Simulation summary

DFT (PBEsol) predicts that orthorhombic MgAs2 [Cmce] has a V/N of 21.3 Å³/atom.

DFT (PBEsol) predicts that cubic Sr2RuAlS6 [Fm-3m] has a V/N of 20.3 Å³/atom.

DFT (r2SCAN) predicts that trigonal SnCd3STe3 [P3m1] ((11-20) biaxial strain, ε = -1.6%) has a V/N of 33.5 Å³/atom.

PET-OMat-S (machine-learned potential) predicts that cubic Mo7Al [Fm-3m] has a V/N of 15.9 Å³/atom.

DFT (PBEsol) predicts that orthorhombic Au2Ag3NiIn2 [Amm2] has a V/N of 16.9 Å³/atom.

MACE-MPA-0 (machine-learned potential) gives orthorhombic ordered Hg0.4Cd0.6Se0.8Te0.2 [Imm2] ((100) biaxial strain, ε = -2%) a V/N of 31.1 Å³/atom.

r2SCAN+D3(BJ)-ATM predicts that monoclinic C8H6N2S6 [P21/c] (under 0.5 GPa) has a V/N of 13.0 Å³/atom. Measurements on C8H6N2S6 (P21/c) at ambient pressure find a volume of 13.60 Å³/atom (150 K, diffraction).

SCAN+rVV10 predicts that cubic NaVN2 [Fd-3m] has a V/N of 17.0 Å³/atom.

hybrid DFT (HSE06) predicts that orthorhombic YAuZn [Pnma] has a V/N of 20.6 Å³/atom.

DFT (r2SCAN) predicts that orthorhombic LaZrAgN [Cmcm] ((100) biaxial strain, ε = +1%) has a V/N of 19.9 Å³/atom.

DFT (r2SCAN) predicts that SrPdIn [P-62m] has a V/N of 24.9 Å³/atom.

r2SCAN+D3(BJ) gives hexagonal TiSe2 [P63mc] (under 3 GPa) a V/N of 20.7 Å³/atom. In the lab, TiSe2 (P-3m1) at ambient pressure shows a volume of 21.80 Å³/atom (diffraction).